| Crystal | Space group | System | Functional | Remark | Result | experimental value |
|---|---|---|---|---|---|---|
| In₂S₂Te | No. 9 | - | r²SCAN | - | crystal density 4.491 g/cm³; average nearest-neighbour interatomic distance 2.507 Å; cell parameter a 12.24 Å; b 7.474 Å; unit-cell parameter c 8.002 Å; lattice angle β of the conventional cell 121.6 deg | - |
| In2O3 | Pbcn | -1.5% uniaxial strain along [010] | GGA-PBEsol | - | average volume per atom 12.3 Å³ per atom | unstrained In2O3 (R-3c): volume 12.61 Å³/atom (diffraction) |
| HgNi | No. 221 | -1.5% isotropic strain within the (001) plane | HSE | - | average volume per atom 15.1 Å³ per atom | unstrained HgNi (P4/mmm): volume 13.99 Å³/atom (diffraction) |
| ScNi₅ | No. 216 | - | PET-OMAD-S (machine-learned potential) | without LO-TO splitting | highest phonon wavenumber at q = 0 (without LO–TO splitting) 413 1/cm | - |
| CaMg₂Bi₂ | No. 164 | at p = 1 GPa | r²SCAN | - | average volume per atom 29.3 Å³ per atom | CaMg2Bi2 (P-3m1) at ambient pressure: volume 29.76 Å³/atom (diffraction) |
| BiSb₃STe₅ | No. 6 | - | r2SCAN+D3(BJ) | - | harmonic average of the effective mass of holes over crystal directions 0.130 m_0 | - |
| CsRbO₂ | No. 44 | - | HSE | - | average volume per atom 24.8 Å³ per atom | - |
| 3C-silicon carbide | No. 216 | (111) in-plane biaxial strain of +1%, no out-of-plane cell relaxation | r²SCAN | - | strain-induced change in total energy 3.885 meV/atom; average of the two in-plane principal stresses (tension taken as positive) 6.012 GPa | - |
| BeHgS₂ | No. 122 | - | GGA-PBEsol | - | theoretical smallest direct gap 1.514 eV | - |
| bismuth oxytelluride | No. 139 | +1.6% isotropic strain within the (110) plane | HSE | - | strain-induced change in total energy 4.912 meV/atom; average of the two in-plane principal stresses (tension taken as positive) 2.360 GPa | - |
| In₆As₅Sb | No. 115 | - | GFN1-xTB (tight binding) | - | average volume per atom 29.2 Å³ per atom | - |
| ZnHfN2 | I41/amd | - | LDA | - | theoretical band gap Eg 1.02 eV | - |
| Zr₄NiGe | No. 97 | - | MACE-MPA-0 (machine-learned potential) | - | bulk modulus 111 GPa | - |
| B19 TiAu | Pmma | - | EAM (force field) | - | wavenumber of the lowest-lying optical phonon at the Brillouin zone centre (negative if imaginary) 49.30 1/cm | - |
| YGa | Cmcm | on the lattice of YSi | r²SCAN | - | DOS within ~0.2 eV of EF 0.702 states/eV per atom; average Fermi velocity 3.312 10⁵ m/s | - |
| Sc₃InGaN₅ | No. 160 | - | GGA-PBEsol | - | average volume per atom 11.1 Å³ per atom | - |
| Na2PbGeSe4 | Cm | +1.5% biaxial strain in the (010) plane | HSE | - | theoretical smallest direct gap 2.291 eV | - |
| Y₃Hf₂ZrP₆ | No. 12 | - | r²SCAN | - | crystal density 6.177 g/cm³; average nearest-neighbour interatomic distance 2.684 Å; cell parameter a 6.645 Å; b 11.51 Å; unit-cell parameter c 6.710 Å; lattice angle β of the conventional cell 109.3 deg | - |
| CsNa₄H₅ | No. 12 | - | SOGGA | - | electron band mass 0.71 m_0 | - |
| MgPdTe | No. 216 | - | HSE | - | theoretical band gap Eg 0.00 eV | - |
| TlGeSbI₆ | No. 149 | - | r²SCAN | - | ΔHf -0.58 eV per atom | - |
| K₂AlTlI₆ | No. 146 | - | PET-OMat-S (machine-learned potential) | - | c44 6.07 GPa; VRH Poisson's ratio 0.335; longitudinal acoustic velocity (polycrystalline average) 2.089 km/s; S-wave velocity of the polycrystalline material 1.041 km/s; Debye temperature derived from elastic moduli 98.05 K | - |
| In₃AlNAs₃ | No. 8 | - | MS-PBEl | - | average volume per atom 23.7 Å³ per atom | - |
| WPdCu | No. 63 | - | PET-OMat-S (machine-learned potential) | without LO-TO splitting | highest phonon wavenumber at q = 0 (without LO–TO splitting) 228 1/cm | - |
| BaCaCu₂Ga₂ | No. 164 | - | GGA-PBEsol | - | product of resistivity and electron mean free path along the c direction 54.17 10⁻¹⁶ Ω m² | - |
| SrHOI | No. 186 | (0001) in-plane biaxial strain of -3%, no out-of-plane cell relaxation | HSE | - | theoretical smallest direct gap 4.623 eV | - |
| Mg₂Zn₃O₅ | No. 119 | - | r²SCAN | - | directionally averaged lattice thermal conductivity κL at 300 K 29.14 W/(m K); κ_lat ⊥ c at 300 K 33.74 W/(m K); average lattice thermal conductivity of the isotopically pure crystal at 300 K 31.29 W/(m K) | - |
| TiWAl | No. 42 | - | HSE | - | DOS within ~0.2 eV of EF 0.562 states/eV per atom | - |
| ZrPtGe | F-43m | - | mBJ | - | electron band mass 1.20 m_0 | - |
| SrCuSeF | No. 129 | - | HSE | - | theoretical smallest direct gap 2.510 eV | SrCuSeF (P4/nmm): optical gap 2.8 eV (at an unstated temperature, by optical transmission, on a film) |
| MoTeS₄ | No. 10 | - | PBEsol+DMFT | - | highest long-lived on-site d-electron moment in the paramagnetic (PM) phase 1.713 Bohr magnetons; maximum equal-time d-shell moment 2.336 Bohr magnetons | - |
| CuC₂NH₂I | No. 2 | - | PBEsol+D3 | doubtful | harmonic average of the effective mass of holes over crystal directions 1.115 m_0 | - |